tetragonal Be4KP3 in P4/mmm, #123 / hybrid DFT (HSE06) / theoretical direct band gap: 1.62 eV / ρ_calc: 2.23 g/cm³ / energy above the lowest-energy combination of other phases: -47 meV per atom
BiSb3Te6 in R3m, temperature: 300, bands: hse06, doping: 19 / Boltzmann transport at a constant relaxation time (r2SCAN's bands fitted to HSE06's, with spin-orbit coupling) / Seebeck coefficient at room temperature and an electron concentration of 10¹⁹ cm⁻³ in the constant relaxation time approximation: -143 μV/K / conductivity mass of electrons (n = 10¹⁹ cm⁻³, T = 300 K): 0.24 m_0 / n-type complexity factor Nv*K* at room temperature and n = 10¹⁹ cm⁻³: 1.2 / maximum n-type power factor at room temperature (τ = 10 fs): 2.4 μW/(cm K²) / doping-optimised n-type power factor along the most favourable axis at room temperature for a 10 fs scattering time: 3.5 μW/(cm K²) / peak σS² along the most favorable axis relative to σS² along the least favorable axis at equal n-type doping (300 K): 17.7
monoclinic MoScO2 in C2/c, #15 / r2SCAN+U / Λ50 (r2SCAN+U phonon BTE, 300 K): 87.7 nm / 4-phonon to total scattering rate ratio τ_4ph⁻¹/τ_tot⁻¹ for heat-carrying modes (phonon BTE, r2SCAN+U, 300 K): 8.0 %
rhombohedral ordered As2Te1.5Se1.5 in R3m, #160 / hybrid DFT (HSE06) / theoretical direct band gap: 0.71 eV
rhombohedral CuRh4Sc3 in R-3m, #166 / DFT (r2SCAN) / line resistivity at 8 nm linewidth and 300 K (square cross-section, r2SCAN with any spin-orbit coupling correction): 30.8 μΩ cm / electron Drude lifetime τD at room temperature from r2SCAN, with spin–orbit correction if any: 25.7 fs / ρph(77 K) from Ziman's formula (r2SCAN, with any SOC correction): 1.88 μΩ cm / plasma frequency (r2SCAN, with any SOC correction): 4.03 eV / temperature coefficient of resistivity (TCR) due to electron-phonon scattering at room temperature: 0.361 % per K / resistivity anisotropy ρ_max/ρ_min (r2SCAN, with any spin-orbit correction): 1.12
monoclinic Al3FeMn2 in C2/m, #12, double counting: fixed, bands: r2scan, kelvin: 600 / r2SCAN+DMFT at 600 K with a fixed double counting, paramagnetic, with an assumed rate for phonons / DMFT resistivity at 600 K: 135 μΩ cm / DMFT Seebeck coefficient at 600 K: -2 μV/K
Mg5CdO6 in P-3m1 / hybrid DFT (HSE06) / theoretical electronic band gap: 4.11 eV
ThTc2Si2 in I4/mmm, (001) surface / DFT (r2SCAN) / E_vac − EF: 2.78 eV
(001) monoclinic SnZrSe4 surface in P2/m, #10 / DFT (r2SCAN) / E_vac − EF: 6.17 eV
Sr2NiMoO6 in I4/m / r2SCAN+U / magnetization M: 0.00 μB per atom
HfTa2P in Cmcm / DFT (r2SCAN) / ρ_calc: 13.80 g/cm³ / energy above the lowest-energy combination of other phases: 3 meV per atom / energy of cohesion: 7.21 eV atom⁻¹ / total density of states (TDOS) at EF: 0.39 per eV per atom
orthorhombic NiNdSi2 in Cmcm, #63 / isotropic Eliashberg theory in r2SCAN / superconducting critical temperature Tc (isotropic Migdal–Eliashberg, r2SCAN, with any spin–orbit coupling correction): 0.3 K
monoclinic OsSbSe in P21/c, #14 / DFT (r2SCAN) / shear elastic modulus: 98 GPa / Young's modulus: 241 GPa
TiNb5 in Cmmm / DFT (r2SCAN) / shear elastic modulus: 30 GPa / Young's modulus: 86 GPa
Sc2Pt3Si2 in Pbam / r2SCAN, from the optical spectrum / plasma frequency of the Drude term: 1.92 eV
L21 ZnCo2Ge / r2SCAN+DMFT at 600 K with a fixed double counting (remark: with mostly assumed scattering) / electronic thermal conductivity κe in the paramagnetic state at 600 K from DMFT: 38.0 W m-1 K-1
orthorhombic Sr7GeN6 in Pbcn, #60 / HSE06, with r2SCAN's spin-orbit correction / theoretical band gap energy Eg of the photodiode material: 2.15 eV
CuCdGaS3 in C2221, temperature: 300 / DFT (r2SCAN) / κL along c at room temperature (r2SCAN-BTE): 6.16 W m-1 K-1 / r2SCAN isotope effect P = (κ_pure − κ_nat)/κ_nat on the lattice thermal conductivity at room temperature: 1.41 %
ScMg2Sn in I4/mmm / r2SCAN+rVV10 / cell volume per atom: 22.5 A^3/atom
Mg2Sn2As3P in C2 / r2SCAN+rVV10 / lattice thermal conductivity along the most conductive direction at room temperature (BTE, r2SCAN): 13.24 W m-1 K-1
monoclinic NbI3Cl in C2/m, #12, temperature: 300, mass of: Cl, mass: 126.9 / Boltzmann equation in r2SCAN+rVV10, with Cl's mass set to 126.9 / κl,avg (300 K, BTE, r2SCAN, mass of one element modified): 1.35 W m-1 K-1 / r2SCAN Boltzmann-transport lattice thermal conductivity κl along the best-conducting direction at room temperature after mass substitution on one element: 3.08 W m-1 K-1 / lowest directional κL at room temperature (r2SCAN, phonon BTE, mass of one element altered): 0.39 W m-1 K-1 / lattice thermal conductivity anisotropy κ_max/κ_min at room temperature with one element's mass changed (BTE, r2SCAN): 7.86 / isotopically pure average lattice thermal conductivity at room temperature (r2SCAN, BTE, one element's mass changed): 1.36 W m-1 K-1 / mean relative phonon linewidth at room temperature (BTE, r2SCAN, one element's mass changed): 2.74 %
orthorhombic Si2Te in Cmcm, #63 / HSE06 with spin-orbit coupling / HSE06 band gap including spin–orbit coupling: 0.00 eV / topological bandgap Eg,topo (HSE06): 0.00 eV
Rh2O3 in R-3c / PBE0 / formation energy: -0.92 eV atom⁻¹; vs expt.: Rh2O3 (phase not stated): formation enthalpy = -91.5 kcal/mol (298 K)
tetragonal Cu3Pt4Ge in I4/mmm, #139 / r2SCAN, harmonic / softest optical mode frequency at the Γ point (r2SCAN, negative for an unstable mode): 74 1/cm / highest optical phonon frequency at the Gamma point calculated with r2SCAN without LO/TO splitting: 220 1/cm / min. cell-doubling phonon freq. (r2SCAN, imaginary as negative): -7 1/cm / maximum phonon frequency (r2SCAN): 231 1/cm
rhombohedral CrIn3O6 in R-3, #148 / r2SCAN+U (remark: the magnetic order is undecided) / highest magnetic moment on any atom: 2.48 μ_B / Js: 0.00 T / FM stabilisation energy against the most favourable competing order: -1.6 meV per magnetic atom
tetragonal GaCu2BS4 in I-4, #82, carriers: holes, per-atom: 0.05 / DFT-PBEsol / Tc at a hole doping level of 0.05 per atom: 0.0 K / Tc (anisotropic, 0.05 holes/atom): 0.0 K / e-ph coupling parameter with 0.05 electrons removed per atom: 0.22 / ħω_log at a doping level of 0.05 holes per atom: 21.9 meV
orthorhombic VTi3 in Cmcm, #63 / DFT (r2SCAN) / ρ_calc: 4.79 g/cm³ / energy above the lowest-energy combination of other phases: 1 meV per atom / energy of cohesion: 4.69 eV atom⁻¹ / total density of states (TDOS) at EF: 0.94 per eV per atom
monoclinic Cd2MgTe3 in Cc, #9 / hybrid DFT (HSE06) / formation energy: -0.74 eV atom⁻¹
orthorhombic GaCa2Ge in Amm2, #38 / DFT (r2SCAN) / shear elastic modulus: 38 GPa / Young's modulus: 90 GPa
monoclinic InRb2Ge4As7 in Cm, #8 / hybrid DFT (HSE06) / theoretical direct band gap: 0.09 eV
FeB-type CuY / r2SCAN+rVV10 / bulk modulus B: 74 GPa; vs expt.: CuY (Pm-3m): bulk modulus = 70.1 GPa (single crystal, from measured single-crystal elastic constants)
olivine-type CaYGaO4 in Pnma, temperature: 300 / hybrid DFT (HSE06) / lattice thermal cond. κ_latt ∥ c (T = 300 K, HSE06, Boltzmann eq.): 9.43 W m-1 K-1